Mg2GeO4 (Pnma): calculated and measured properties

Density. Calculations give 4.03 g/cm³ with DFT-HSE06, 4.04 g/cm³ with DFT-r2SCAN, 4.04 g/cm³ with r2SCAN+U and 4.08 g/cm³ with r2SCAN+rVV10. In the lab it is 4.02 g/cm³ (orthorhombic), 4.029 g/cm³ (olivine, single crystal, 298 K) and 4.04 g/cm³ (olivine).

Transverse speed of sound. Calculations give 4.29 km/s with DFT-r2SCAN. Measurements give 4.16 km/s (olivine structure, polycrystal, bulk density 4.038 g/cm3), 4.4 km/s (olivine structure, polycrystal, bulk density 4.028 g/cm3) and 4.22 km/s (olivine structure, polycrystal, bulk density 3.97 g/cm3).

Bulk modulus. Calculations give 127 GPa with r2SCAN+rVV10, 123 GPa with DFT-r2SCAN and 123 GPa with r2SCAN+U. Measurements give 124.6 GPa (powder, synchrotron XRD in a diamond-anvil cell), 120 GPa (Brillouin spectroscopy) and 122.6 GPa (olivine, 298 K).

Longitudinal speed of sound. Calculations give 7.43 km/s with DFT-r2SCAN. Measurements give 7.4 km/s (olivine structure, polycrystal, bulk density 4.028 g/cm3).

Shear modulus. Calculations give 74 GPa with r2SCAN+U, 74 GPa with DFT-r2SCAN and 76 GPa with r2SCAN+rVV10. In the lab it is 72 GPa (olivine, single crystal, 298 K, isotropic average).